Computed values

Formula, Space group, Case, Method, Formation enthalpy [eV/atom], experiment
ZrBH, Cmcm, -, DFT-PBE, -0.8, -
CsUNbO6, P21/c, -, r2SCAN+U, -3.0, -
RuSc2B6, Pmma, -, DFT-PBE, -0.8, -
Co2(SO4)2(OH)·H2O, P1, -, r2SCAN+U, -1.4, -
double perovskite Cs2AgInBr6, Fm-3m, -, optB86b-vdW, -1.2, -
HoPt2Ge, Pnma, -, DFT-PBE, -1.0, -
CuCsTe4, P212121, -, r2SCAN+rVV10, -0.4, -
AuCuPdMg, P4/nmm, -, DFT (r2SCAN), -0.4, -
RhCoLiO4, Imma, -, DFT (r2SCAN), -1.4, -
Cu3S2, F-43m, ISPIN = 1, DFT (r2SCAN), -0.2, -
Li2Ba2AcN3, P3m1, -, rev-vdW-DF2, -0.7, -
NbPtSi, Pnma, -, DFT-PBE, -0.8, -
In2AgLiPo4, I-4, -, DFT (r2SCAN), -0.4, -
BiBaLi, Pnma, -, r2SCAN+rVV10, -1.0, -
HfSiS3, P21/m, -, r2SCAN+rVV10, -1.2, -
Ti2ThH6, R-3m, -, DFT-PBEsol, -0.6, -
manganese(I) fluoride (MnF), R-3m, -, r2SCAN+U, -1.8, -
double perovskite InSr2SbO6, -, -, DFT (r2SCAN), -2.4, -
HfOI, Pmmn, -, r2SCAN+rVV10, -2.1, -
Al3O3N, Ima2, -, DFT (r2SCAN), -2.8, -
InHf3N, Pm-3m, -, DFT-PBE, -0.7, -
LiCo3B2, P6/mmm, -, DFT (r2SCAN), -0.1, -
HgB2O3F2, P31m, -, r2SCAN+rVV10, -2.2, -
rhodium monogermanide (RhGe), P63/mmc, -, DFT (r2SCAN), -0.5, "RhGe (Pnma): formation enthalpy -110 kJ/mol, or -0.59 eV per atom (by direct synthesis calorimetry)"